Calculated properties

Formula  Space group  Case  Method  Result  experimental value
hexagonal Ba$_{2}$Ag$_{2}$PBi  No. 187  +0.75% biaxial strain in the (11-20) plane  DFT (PBEsol)  a-axis lattice constant 4.728 angstrom; unit cell dimension c 9.022 angstrom; density 6.988 g/cc; mean nearest-neighbour distance 2.953 angstrom; shortest Ba–neighbor distance in the first coordination shell 3.434 angstrom; largest Ba–ligand distance in the first coordination shell 3.659 angstrom  -
In3Ga  Cmmm  at 3 GPa  DFT (PBEsol)  a-axis lattice constant 4.464 angstrom; lattice constant b 4.825 angstrom; unit cell dimension c 8.322 angstrom; density 7.674 g/cc; mean nearest-neighbour distance 2.994 angstrom; shortest In–neighbor distance in the first coordination shell 2.934 angstrom  -
K3TaNb2O9  P4/mmm  -  DFT (PBEsol)  a-axis lattice constant 3.987 angstrom; unit cell dimension c 11.96 angstrom; density 5.483 g/cc; mean nearest-neighbour distance 2.157 angstrom; shortest Nb–neighbor distance in the first coordination shell 1.992 angstrom; largest Nb–ligand distance in the first coordination shell 1.994 angstrom  -
trigonal Ga$_{6}$PN$_{5}$  No. 157  +1% biaxial strain in the (0001) plane  DFT (PBEsol)  a-axis lattice constant 5.758 angstrom; unit cell dimension c 5.339 angstrom; density 5.626 g/cc; mean nearest-neighbour distance 1.991 angstrom; shortest P–neighbor distance in the first coordination shell 2.282 angstrom; largest P–ligand distance in the first coordination shell 2.300 angstrom  -
FeCrO3  R32  -  DFT (PBE)  a-axis lattice constant 5.011 angstrom; unit cell dimension c 13.68 angstrom; density 5.219 g/cc; mean nearest-neighbour distance 1.950 angstrom  FeCrO3 (R-3c): density = 5 g/cm³
tetragonal La$_{3}$FeAl$_{2}$O$_{9}$  No. 123  +3% uniaxial strain along [001]  DFT (PBE)  a-axis lattice constant 3.796 angstrom; unit cell dimension c 11.87 angstrom; density 6.510 g/cc; mean nearest-neighbour distance 2.059 angstrom; shortest O–neighbor distance in the first coordination shell 1.898 angstrom; largest O–ligand distance in the first coordination shell 2.097 angstrom  -
orthorhombic Er$_{3}$CoZn$_{10}$  No. 71  -  DFT (PBE)  a-axis lattice constant 4.352 angstrom; lattice constant b 8.708 angstrom; unit cell dimension c 12.76 angstrom  -
rhombohedral ordered Mg$_{0.5}$Zn$_{0.5}$O  No. 166  +3% uniaxial strain along [0001]  DFT (PBE)  a-axis lattice constant 3.023 angstrom; unit cell dimension c 15.26 angstrom; density 5.020 g/cc; mean nearest-neighbour distance 2.146 angstrom; shortest Mg–neighbor distance in the first coordination shell 2.133 angstrom; largest Mg–ligand distance in the first coordination shell 2.133 angstrom  -
orthorhombic ordered Ta$_{0.5}$Nb$_{0.5}$ZrSi$_{2}$  No. 47  at 2.5 GPa  DFT (PBEsol)  a-axis lattice constant 3.683 angstrom; lattice constant b 4.622 angstrom; unit cell dimension c 7.587 angstrom; density 7.312 g/cc; mean nearest-neighbour distance 2.619 angstrom; mean bond length between the Zr site and its 12 nearest neighbours 2.894 angstrom  -
orthorhombic ordered In$_{0.5}$Al$_{0.5}$P$_{0.25}$As$_{0.75}$  No. 25  -  DFT (PBEsol)  a-axis lattice constant 4.111 angstrom; lattice constant b 8.251 angstrom; unit cell dimension c 5.824 angstrom; density 4.535 g/cc; mean nearest-neighbour distance 2.472 angstrom  -
rhombohedral MgInAlO$_{4}$  No. 160  -  DFT (PBE)  a-axis lattice constant 3.316 angstrom; unit cell dimension c 25.40 angstrom; density 4.739 g/cc; mean nearest-neighbour distance 1.960 angstrom  -
Ba2EuBr6  P42/mnm  -  PBE+U  a-axis lattice constant 7.373 angstrom; unit cell dimension c 14.70 angstrom  -
Ag4Bi  Ccce  at 1.5 GPa  DFT (r2SCAN)  a-axis lattice constant 5.637 angstrom; lattice constant b 15.13 angstrom; unit cell dimension c 4.932 angstrom; density 10.11 g/cc; mean nearest-neighbour distance 2.831 angstrom; shortest Ag–neighbor distance in the first coordination shell 2.803 angstrom  -
orthorhombic SrCr$_{2}$Co$_{6}$P$_{5}$  No. 59  -  DFT (PBE)  a-axis lattice constant 3.558 angstrom; lattice constant b 10.70 angstrom; unit cell dimension c 9.392 angstrom  -
monoclinic Ga$_{5}$AlP$_{4}$As$_{2}$  No. 8  -  DFT (PBEsol)  a-axis lattice constant 16.98 angstrom; lattice constant b 3.900 angstrom; unit cell dimension c 7.803 angstrom; density 4.288 g/cc; mean nearest-neighbour distance 2.371 angstrom; angle between the a and c axes of the conventional cell 103.3 deg  -
monoclinic NiSbTe$_{4}$  No. 10  -  PBE+D3(BJ)  a-axis lattice constant 5.256 angstrom; lattice constant b 3.994 angstrom; unit cell dimension c 7.408 angstrom; density 7.384 g/cc; mean nearest-neighbour distance 2.697 angstrom; angle between the a and c axes of the conventional cell 92.53 deg  -
tetragonal Co$_{2}$HfSi$_{2}$  No. 139  -  DFT (PBE)  a-axis lattice constant 3.735 angstrom; unit cell dimension c 9.639 angstrom; density 8.706 g/cc; mean nearest-neighbour distance 2.373 angstrom; shortest Hf–neighbor distance in the first coordination shell 2.887 angstrom; largest Hf–ligand distance in the first coordination shell 3.049 angstrom  -
tetragonal Sr$_{2}$AlNbO$_{6}$  No. 123  -1.6% biaxial strain in the (001) plane  DFT-LDA  a-axis lattice constant 3.827 angstrom; unit cell dimension c 7.785 angstrom; density 5.697 g/cc; mean nearest-neighbour distance 2.046 angstrom; lattice strain Δd/d$_{0}$ of the (001) planes 1.127 %  -
monoclinic ordered Sn$_{0.5}$Si$_{0.125}$Ge$_{0.375}$  No. 8  +3% biaxial strain in the (001) plane  DFT (PBEsol)  a-axis lattice constant 16.41 angstrom; lattice constant b 4.405 angstrom; unit cell dimension c 7.363 angstrom; density 5.144 g/cc; mean nearest-neighbour distance 2.587 angstrom; shortest Si–neighbor distance in the first coordination shell 2.497 angstrom  -
rhombohedral Li$_{3}$In$_{2}$  No. 166  -  DFT (PBE)  a-axis lattice constant 4.766 angstrom; unit cell dimension c 14.65 angstrom; density 4.330 g/cc; mean nearest-neighbour distance 2.853 angstrom  a = 4.748, c = 14.74 Å (diffraction)
monoclinic GaB$_{3}$N$_{2}$P$_{2}$  No. 8  -2% biaxial strain in the (001) plane  PBE+D3(BJ)  a-axis lattice constant 11.80 angstrom; lattice constant b 2.828 angstrom; unit cell dimension c 10.22 angstrom; density 3.747 g/cc; mean nearest-neighbour distance 1.665 angstrom; shortest B–neighbor distance in the first coordination shell 1.414 angstrom  -
tetragonal YPaO$_{4}$  No. 141  +3% biaxial strain in the (001) plane  DFT (r2SCAN)  a-axis lattice constant 5.528 angstrom; unit cell dimension c 10.56 angstrom; density 7.902 g/cc; mean nearest-neighbour distance 2.331 angstrom; shortest Pa–neighbor distance in the first coordination shell 2.317 angstrom; largest Pa–ligand distance in the first coordination shell 2.317 angstrom  -
TaInSe2  P-6m2  -  DFT (PBEsol)  a-axis lattice constant 3.387 angstrom; unit cell dimension c 9.219 angstrom; density 8.225 g/cc; mean nearest-neighbour distance 2.664 angstrom; shortest Ta–neighbor distance in the first coordination shell 2.572 angstrom; largest Ta–ligand distance in the first coordination shell 2.572 angstrom  -
cubic LaFe$_{2}$  No. 227  spins ferromagnetic  DFT (PBEsol)  a-axis lattice constant 7.313 angstrom; density 8.513 g/cc; mean nearest-neighbour distance 2.734 angstrom  -
monoclinic PbFe$_{2}$O$_{3}$  No. 11  -  PBE+U  a-axis lattice constant 4.053 angstrom; lattice constant b 11.92 angstrom; unit cell dimension c 4.297 angstrom; angle between the a and c axes of the conventional cell 90.10 deg  -
trigonal ordered Si$_{1.5}$Ge$_{0.5}$C  No. 156  at 20 GPa  DFT (PBEsol)  a-axis lattice constant 2.937 angstrom; unit cell dimension c 18.60 angstrom; density 4.326 g/cc; mean nearest-neighbour distance 1.965 angstrom; shortest Ge–neighbor distance in the first coordination shell 2.351 angstrom; largest Ge–ligand distance in the first coordination shell 2.937 angstrom  -
tetragonal BaZrO$_{3}$  No. 140  -  DFT (PBE)  a-axis lattice constant 5.990 angstrom; unit cell dimension c 8.473 angstrom; density 6.042 g/cc; mean nearest-neighbour distance 2.288 angstrom  BaZrO3 (cubic perovskite, Pm-3m): density = 6.23 g/cm³ (theoretical density)
VSeTe  P-6m2  -2.4% biaxial strain in the (0001) plane  rev-vdW-DF2  a-axis lattice constant 3.361 angstrom; unit cell dimension c 13.39 angstrom; density 6.527 g/cc; mean nearest-neighbour distance 2.590 angstrom; shortest Se–neighbor distance in the first coordination shell 2.503 angstrom; largest Se–ligand distance in the first coordination shell 2.503 angstrom  -
tetragonal Fe$_{2}$Co$_{3}$Ni$_{2}$  No. 107  +2.4% uniaxial strain along [110]  DFT (PBE)  a-axis lattice constant 2.491 angstrom; unit cell dimension c 25.27 angstrom; density 8.600 g/cc; mean nearest-neighbour distance 2.463 angstrom; shortest Co–neighbor distance in the first coordination shell 2.432 angstrom; largest Co–ligand distance in the first coordination shell 2.593 angstrom  -
trigonal WAlN$_{2}$  No. 156  +1.5% biaxial strain in the (0001) plane  DFT (PBE)  a-axis lattice constant 3.042 angstrom; unit cell dimension c 5.754 angstrom; density 8.600 g/cc; mean nearest-neighbour distance 1.917 angstrom; shortest Al–neighbor distance in the first coordination shell 1.865 angstrom; largest Al–ligand distance in the first coordination shell 1.894 angstrom  -
rocksalt ZnO  -  -2% biaxial strain in the (111) plane  DFT (PBE)  a-axis lattice constant 4.305 angstrom; density 6.783 g/cc; mean nearest-neighbour distance 2.152 angstrom; shortest O–neighbor distance in the first coordination shell 2.152 angstrom; largest O–ligand distance in the first coordination shell 2.152 angstrom; lattice strain Δd/d$_{0}$ of the (111) planes 1.631 %  ZnO (rock salt, Fm-3m): a = 4.28 Å (high-pressure allotrope); unstrained ZnO (rock salt, Fm-3m): density = 6.91 g/cm³
orthorhombic CoSnH$_{3}$  No. 63  +1.5% uniaxial strain along [001]  PBE+D3(BJ)  a-axis lattice constant 3.222 angstrom; lattice constant b 13.17 angstrom; unit cell dimension c 4.753 angstrom; density 5.950 g/cc; mean nearest-neighbour distance 1.482 angstrom; shortest Co–neighbor distance in the first coordination shell 1.592 angstrom  -